Computed values

compound; symmetry; case; functional; remark; result; observed
rhombohedral ordered MgS0.2Se0.2Te0.6; R3m; -; GW (G0W0@r2SCAN); -; calculated smallest direct gap 3.219 eV; -
trigonal Pb2CdBeTe4; P3m1; -; WC; -; calculated smallest direct gap 0.965 eV; -
monoclinic Ge3SeSTe; C2/c; -; MGGAC; doubtful: the gap is so narrow that the bands may be crossed or inverted; calculated smallest direct gap 0.085 eV; -
trigonal Ti3Pt2NiGe3; P3m1; -; HSEsol+SOC; -; "calculated smallest direct gap 1.667 eV; hole mass (harmonic mean over directions) 0.741 m_e"; -
monoclinic C8H10P2; P2_1/c; pressure: 2 GPa; M06-SX; -; calculated smallest direct gap 4.537 eV; -
triclinic HgGaCl4; P-1; pressure: 1 GPa; PBEsol+D3(BJ); -; calculated smallest direct gap 2.693 eV; -
monoclinic C4O2Se4; P2_1/c; -; DD-RSH-CAM+SOC; -; calculated smallest direct gap 4.590 eV; -
triclinic C8H20Cu2I2N4S4; P-1; under biaxial strain of +1.5% in the (010) plane; rVV10; doubtful: the cell isn't fully relaxed; calculated smallest direct gap 1.954 eV; -
SrGe2I6; C2/m; +1% biaxial strain in the (001) plane; mBEEF; -; calculated smallest direct gap 2.711 eV; -
tetragonal CdAl2Se4; I-4; in the CdAl2S4 lattice; HSE06@PBE; -; calculated smallest direct gap 3.287 eV; unstrained CdAl2Se4 (I-4): band gap 2.95 eV (single crystal, 295 K, transmittance and reflectance)
orthorhombic Ga2BAs3; Cmc2_1; -; r²SCAN; -; calculated smallest direct gap 0.618 eV; -
monoclinic Li2GeO3; Cc; -; r²SCAN; -; calculated smallest direct gap 4.223 eV; Li2GeO3 (Cmc21): optical gap 6.0 eV
CsKNa2Cd4P4; I4mm; -; PBEsol; -; calculated smallest direct gap 0.284 eV; -
trigonal Hf3Pt2S7Se3; P3m1; -; r2SCAN0; -; calculated smallest direct gap 2.655 eV; -
rhombohedral MgGa2HfO6; R3; under uniaxial strain of +1.5% in the [0001] direction; HSE06; -; "calculated smallest direct gap 5.358 eV; energy relative to the unstrained cell 1.746 meV/atom; uniaxial stress, positive in tension 3.615 GPa"; -
triclinic C28H24N2O4S4; P-1; -; rVV10; -; calculated smallest direct gap 1.205 eV; -
tetragonal Sr4Sn3O10; I4/mmm; -; WC; -; calculated smallest direct gap 2.180 eV; -
tetragonal ordered Sc2Si0.5Ge0.5O5; I-4m2; +1.5% [110]/[001] shear strain; HSE06; -; "calculated smallest direct gap 4.631 eV; energy relative to the unstrained cell 0.805 meV/atom; shear stress 1.339 GPa"; -
trigonal CsGaCdCl6; P312; -; LMBJ; -; calculated smallest direct gap 5.560 eV; -
GaAlS2; I4/mcm; -; r²SCAN; -; calculated smallest direct gap 0.520 eV; -
CTe2; Cmce; at 0.5 GPa; r2SCAN+D3(BJ); -; calculated smallest direct gap 0.818 eV; -
monoclinic Ge2H4O2SSe; Pc; -; HSE06+D3; -; "calculated smallest direct gap 3.773 eV; hole mass (harmonic mean over directions) 1.040 m_e"; -
orthorhombic ordered Mg0.5Hg0.5Te; Pmn2_1; -; vdW-DF2; -; calculated smallest direct gap 0.443 eV; -
TiMnO3-II; -; pressure: 10 GPa; r²SCAN; -; calculated smallest direct gap 1.514 eV; -
monoclinic AlSCl; P2_1/m; -; DD-RSH-CAM; -; calculated smallest direct gap 6.242 eV; -
Zn2SiO4 phase II; -; [001] axis strained by -3%, remaining dimensions unchanged; PBEsol; -; calculated smallest direct gap 2.942 eV; unstrained Zn2SiO4 (willemite, R-3): band gap 5.4 eV
tetragonal LiZn2AlSe4; I-4; -; HSE06; -; "calculated smallest direct gap 3.024 eV; hole mass (harmonic mean over directions) 0.431 m_e; shear modulus (Hill average) 24.77 GPa; Young's modulus (Hill average) 64.12 GPa; elastic constant C11 72.74 GPa; elastic constant C12 42.10 GPa"; -
tetragonal SrHfO3; I4/mcm; under uniaxial strain of -0.75% in the [110] direction; LDA; -; calculated smallest direct gap 4.021 eV; SrHfO3 (Pnma): band gap 6.1 eV (film, spectroscopic ellipsometry)
In2O3; C2/m; at 5 GPa; HSE06; -; calculated smallest direct gap 2.356 eV; In2O3 (Ia-3) at ambient pressure: band gap 2.61 eV
tetragonal ordered Si0.5Sn0.5; P4_122; -; HSE06; -; calculated smallest direct gap 0.520 eV; -
rhombohedral Ga4B3As7; R3m; under biaxial strain of +2% in the (0001) plane; GW (G0W0@r2SCAN); -; calculated smallest direct gap 0.779 eV; -
GaAl7Sb2As6; Pm; -; evGW0@PBEsol; -; calculated smallest direct gap 1.419 eV; -